Simulation summary

Crystal  Space group  System  experiment  Theory  Remark  Result
MgZrN2  I41/amd  -  -  r2SCANh  -  atomic volume 11.4 A^3/atom
NaSrP<sub>3</sub>O<sub>9</sub>  No. 2  -  -  r2SCAN+rVV10  -  atomic volume 12.9 A^3/atom
Li<sub>2</sub>GeVO<sub>5</sub>  No. 129  -  -  r2SCAN  the magnetic order is undecided  largest atom-resolved magnetic moment 0.70 μB; μ<sub>0M</sub> 0.00 T; E(lowest non-FM order) − E(FM) 0.0 meV per magnetic atom
MgAl2S4  I-4  -  -  r2SCAN+rVV10  -  G-modulus 24 GPa; modulus of elasticity 62 GPa
BaAl<sub>2</sub>SiS<sub>6</sub>  No. 1  -  -  HSE06  -  calculated E<sub>g</sub> 3.88 eV
NdTiGe  No. 129  -  -  PBEsol  4f levels left out  calculated E<sub>g</sub> 0.00 eV
CdZrF6  Fm-3m  (100) surface  -  r2SCAN  -  surface energy σ 0.33 J/m²
Ca<sub>2</sub>Al<sub>3</sub>Si(01-15) surface  No. 166  -  -  r2SCAN  -  surface energy σ 0.94 J/m²
Y<sub>5</sub>Ti<sub>3</sub>N<sub>8</sub>  No. 166  -  -  r2SCAN, harmonic  -  lowest Γ-point optical phonon frequency (r2SCAN, negative if imaginary) 82 cm-1; r2SCAN maximum zone-center phonon frequency without the nonanalytic correction 677 cm-1; lowest r2SCAN phonon frequency at zone-boundary points q = G/2 (negative if imaginary) -12 cm-1; r2SCAN imaginary soft-mode frequency (most negative value, 0 if none) -12 cm-1; highest frequency in the r²SCAN phonon dispersion 677 cm-1
Zn5TeSe4  I-4  -  -  HSE06  -  atomic volume 24.3 A^3/atom
ClF5  Cmc21  -  -  the RPA on formation and cohesion (on r2SCAN's orbitals)  -  RPA cohesive energy 1.19 eV atom⁻¹; ACFDT-RPA formation energy -0.39 eV atom⁻¹
arsenopyrite iron arsenide sulfide(100) surface  -  NM calculation  -  r2SCAN  -  surface energy σ 1.18 J/m²
MgZnSi  No. 194  -  -  r2SCAN  -  atomic volume 17.8 A^3/atom
NiV2O6  P-1  -  -  r2SCAN+U  -  frequency of the lowest-lying optic mode at the zone centre 112 cm-1
Ca5P8  C2/m  -  -  r2SCAN+rVV10  -  atomic volume 22.2 A^3/atom
hexagonal antiperovskite Ba3SbN  P63/mmc  (10-11) surface  -  r2SCAN+rVV10  may be polar  surface energy σ 0.65 J/m²
MnZrO<sub>3</sub>  No. 148  -  -  r2SCAN+U  -  G-modulus 56 GPa; modulus of elasticity 150 GPa
tribarium silicate  No. 140  -  volume = 16.62 Å³/atom (diffraction)  r2SCAN+rVV10  -  atomic volume 16.4 A^3/atom
CaMo2O4  Fd-3m  -  -  r2SCAN+U  -  bulk elastic modulus 148 GPa
Mn<sub>3</sub>Fe(010) surface  No. 71  -  -  r2SCAN  -  surface energy σ 2.08 J/m²
bunsenite (nickelous oxide)  -  -  -  DFT (HSE06)  -  bandgap of the HSE06 calculation used as input to G0W0 4.45 eV
chalcopyrite ZnSnAs2  I-42d  (110) surface  -  r2SCAN+rVV10  -  surface energy σ 0.80 J/m²
zinc-blende CuCl  F-43m  -  bulk modulus = 39.3 GPa (sphalerite)  r2SCAN  -  bulk elastic modulus 57 GPa
BeAl<sub>2</sub>SiN<sub>4</sub>  No. 121  -  -  r2SCAN+rVV10  -  calculated E<sub>g</sub> 4.00 eV